Formula, Space group, System, lab value, Method, Volume [Å³ per atom]
Al₆AsN₅, "P31m, no. 157", -, -, DFT (r2SCAN), 11.9
AgLiNb₂Pd₂, "Amm2, no. 38", -, -, DFT (r2SCAN), 16.0
GaP, "P4₂/mnm, no. 136", -, GaP (F-43m): volume 20.24 Å³/atom (diffraction), PBEsol+D3(BJ), 21.2
Nb8Ni3Ru, C2/m, -2% biaxial strain in the (001) plane, -, DFT (r2SCAN), 15.5
B₄InP₅, "R3m, no. 160", -, -, HISS, 13.8
Hg4Cu4As3P, I4mm, -, -, vdW-DF3-opt2, 18.4
ordered In₀.₇₅Al₀.₂₅As₀.₅Sb₀.₅, "Pmm2, no. 25", -, -, PET-OMAD-S (machine-learned potential), 29.9
ordered PbSi₀.₂₅Ge₀.₇₅, "P3m1, no. 156", -, -, DFT (PBEsol), 31.0